Simulation summary

1. BeAg2SnTe3S in P1: hybrid DFT (HSE06) photon energy at which the absorption coefficient reaches 10 μm⁻¹ 2.069 eV, reflectance R at λ = 589 nm 33.71 %, real part of the complex refractive index at 589 nm 3.673, Im(ñ) at 589 nm 0.572, real part of the complex refractive index at 193 nm 2.075, Im(ñ) at 193 nm 2.002
2. orthorhombic ordered Ge₁.₅Si₁.₅C in Pmm2, -3.6% uniaxial strain along [001], other dimensions held: DFT (r2SCAN) photon energy at which the absorption coefficient reaches 10 μm⁻¹ 2.330 eV, reflectance R at λ = 589 nm 34.13 %, real part of the complex refractive index at 589 nm 3.777, Im(ñ) at 589 nm 0.342, real part of the complex refractive index at 193 nm 1.573, Im(ñ) at 193 nm 3.198
3. trigonal Ge₂Bi₂S₅ in P3̄m1, +1.2% biaxial strain in the (0001) plane: r2SCANh photon energy at which the absorption coefficient reaches 10 μm⁻¹ 1.816 eV, reflectance R at λ = 589 nm 48.31 %, real part of the complex refractive index at 589 nm 5.401, Im(ñ) at 589 nm 0.905, real part of the complex refractive index at 193 nm 0.776, Im(ñ) at 193 nm 2.021
4. Zr2N2Te in Immm, +1% biaxial strain in the (001) plane: DFT (PBEsol) photon energy at which the absorption coefficient reaches 10 μm⁻¹ 2.220 eV, reflectance R at λ = 589 nm 37.92 %, real part of the complex refractive index at 589 nm 4.180, Im(ñ) at 589 nm 0.316, real part of the complex refractive index at 193 nm 2.192, Im(ñ) at 193 nm 1.764
5. monoclinic Bi₂Sr₂O₇ in C2/m: DFT (PBEsol) photon energy at which the absorption coefficient reaches 10 μm⁻¹ 1.744 eV, reflectance R at λ = 589 nm 19.86 %, real part of the complex refractive index at 589 nm 2.195, Im(ñ) at 589 nm 0.865, real part of the complex refractive index at 193 nm 2.026, Im(ñ) at 193 nm 0.501
6. orthorhombic CO in Pnma, at 0.5 GPa: mBJ photon energy at which the absorption coefficient reaches 10 μm⁻¹ 8.170 eV, reflectance R at λ = 589 nm 2.121 %, real part of the complex refractive index at 589 nm 1.341, Im(ñ) at 589 nm 0.000, real part of the complex refractive index at 193 nm 1.457, Im(ñ) at 193 nm 0.000; vs lab value: CO (P213): refractive index 1.3 (film, at 632.8 nm, 20 K, laser interferometry)
7. hexagonal AgCN in P6mm: HSE06+D3 photon energy at which the absorption coefficient reaches 10 μm⁻¹ 4.353 eV, reflectance R at λ = 589 nm 8.091 %, real part of the complex refractive index at 589 nm 1.795, Im(ñ) at 589 nm 0.000, real part of the complex refractive index at 193 nm 1.511, Im(ñ) at 193 nm 0.759; vs lab value: AgCN (R3m): refractive index 1.94 (at 589 nm, along c, 298 K)
8. monoclinic W₂SrSe₆ in C2/m: DFT (r2SCAN) photon energy at which the absorption coefficient reaches 10 μm⁻¹ 0.972 eV, reflectance R at λ = 589 nm 30.00 %, real part of the complex refractive index at 589 nm 2.828, Im(ñ) at 589 nm 1.228, real part of the complex refractive index at 193 nm 1.709, Im(ñ) at 193 nm 1.553